Simulation summary

We ran B3PW91 on rhombohedral Li2 Na1 P1 in R3m, No. 160 and found that its calculated bandgap energy is 1.7 eV.
When CuPt-ordered Ga₂PAs in R3m, No. 160 (biaxially strained by -0.5% in the (0001) plane) is calculated with r2SCAN, the unit-cell parameter a is 3.909 Å, the lattice parameter c is 19.30 Å, the mass per unit volume is 4.785 g/cm3, the mean nearest-neighbor separation is 2.379 Å, the smallest first-neighbour distance of arsenic is 2.416 Å and the longest As–neighbour distance in the first coordination sphere is 2.450 Å.
We ran r2SCAN on C15 Cr₂Zr in Fd3̄m, No. 227 and found that its E_form is 0.2 eV per atom.
When trigonal Mo1 V2 in P3̄m1, No. 164 is calculated with r2SCAN, the average volume per atom is 14 Å3/atom.
We ran PET-OMAD-S (machine-learned potential) on AlB2-type hafnium diboride in P6/mmm, No. 191 ([11̄00] axis strained by +2%, remaining dimensions unchanged) (remark: without LO-TO splitting) and found that its ω_max(Γ) is 753 cm-1.
We ran HSE06 on triclinic B2 O3 S3 Sr1 Zr1 in P1, No. 1 and found that its lowest ω_opt(Γ) (< 0 if imaginary) is 79.73 cm-1.
We ran SevenNet-0 (machine-learned potential) on germanium-III (biaxially strained by +1.5% in the (001) plane) and found that its average volume per atom is 22 Å3/atom. As measured, unstrained Ge (P43212) has a volume of 20.45 Å³/atom (diffraction).
We ran MACE-MPA-0 (machine-learned potential) on tetragonal germanium disulphide (GeS₂) in I4̄2d, No. 122 and found that its average volume per atom is 25 Å3/atom. Experiment gives it a volume of 22.88 Å³/atom (diffraction).
When Cu3Co4Ge2 in P-3m1 is calculated with PBEsol, the density of electronic states g(E) within roughly 0.2 eV on either side of the Fermi level is 0.811 states/eV per atom, the spin polarization around the Fermi energy is -48.96 %, the arithmetic mean of the Voigt and Reuss shear moduli is 70.88 GPa, the Hill-averaged Young's modulus is 190.6 GPa, the elastic stiffness constant C11 is 340.4 GPa and the elastic stiffness constant C12 is 156.9 GPa.
We ran PET-OMat-S (machine-learned potential) on rhombohedral Au2 Cu1 In2 Sb1 in R3m, No. 160 (remark: without LO-TO splitting) and found that its ω_max(Γ) is 149 cm-1.
We ran PBEsol on hexagonal cobalt cyanamide (CoCN₂) in P6₃/mmc, No. 194 (biaxially strained by -2% in the (0001) plane) and found that its average volume per atom is 8 Å3/atom.
We ran r2SCAN on monoclinic Bi1 Na2 O4 Y1 in P2/m, No. 10 (at a pressure of 2.5 GPa) (remark: without LO-TO splitting) and found that its ω_max(Γ) is 491 cm-1.
We ran evGW@r²SCAN on zircon scandium orthovanadate and found that its calculated smallest direct gap is 5.507 eV. In the lab, it shows an optical gap of 3.49 eV (77 K, lowest band of the luminescence excitation spectrum).
We ran r2SCAN on monoclinic Br5 Cl7 Cs4 Sn4 in Pm, No. 6 and found that its average ε∞ is 3.556 and its isotropically averaged refractive index n(λ → ∞) is 1.886.
We ran r2SCAN on tetragonal Ni2 Sc1 Si2 in I4/mmm, No. 139 and found that its E_form is -0.8 eV per atom.
We ran PBEsol on trigonal Al2 As1 B1 P2 in P3m1, No. 156 and found that its elastic stiffness constant C13 is 50.21 GPa, its elastic stiffness constant C33 is 217.5 GPa, its elastic stiffness constant C44 is 46.23 GPa, its Poisson's ratio (Voigt–Reuss–Hill average) is 0.256, its Vickers hardness (empirical model) is 8.323 GPa and its polycrystalline longitudinal elastic wave velocity vl is 7.403 km s⁻¹.
When cubic aluminium antimonide (AlSb) in F4̄3m, No. 216 is calculated with LDA (remark: without LO-TO splitting), the ω_max(Γ) is 316 cm-1. In the lab, it shows a highest zone-centre phonon of 319 cm⁻¹ (infrared reststrahlen reflectivity).
We ran HSE06+D3 on TiP2O6F2 in P-3m1 (-0.75% biaxial strain in the (0001) plane) and found that its average volume per atom is 13 Å3/atom.
We ran optPBE-vdW on cubic Cr2 Ni1 in Fd3̄m, No. 227 and found that its density of electronic states g(E) within roughly 0.2 eV on either side of the Fermi level is 1.049 states/eV per atom.
We ran mTASK on tetragonal Fe1 Ge1 K2 Te4 in I4̄2m, No. 121 and found that its magnetic moment per atom is 0.5 Bohr magnetons per atom.
We ran PBEsol+DMFT on hexagonal Al5 Mn1 in P6̄2m, No. 189 and found that its largest long-lived d-shell local moment in the paramagnetic state is 0.352 Bohr magnetons, its largest unscreened (instantaneous) d-shell local moment is 2.011 Bohr magnetons and its ratio of the quasiparticle effective mass to the band mass is 1.353.
When trigonal C4 Ge7 Sn1 in P3m1, No. 156 (uniaxially strained by +0.5% along [112̄0]) is calculated with PBEsol, the lowest ω_opt(Γ) (< 0 if imaginary) is 41.20 cm-1.
We ran AM05 on tetragonal Al3 Au4 Ga1 in P4/mmm, No. 123 (keeping the Rh₄GaAl₃ lattice) and found that its density of electronic states g(E) within roughly 0.2 eV on either side of the Fermi level is 0.294 states/eV per atom.
When rhombohedral Al4 As3 B1 P2 in R3m, No. 160 is calculated with PET-OMat-S (machine-learned potential), the E_form is -0.3 eV per atom.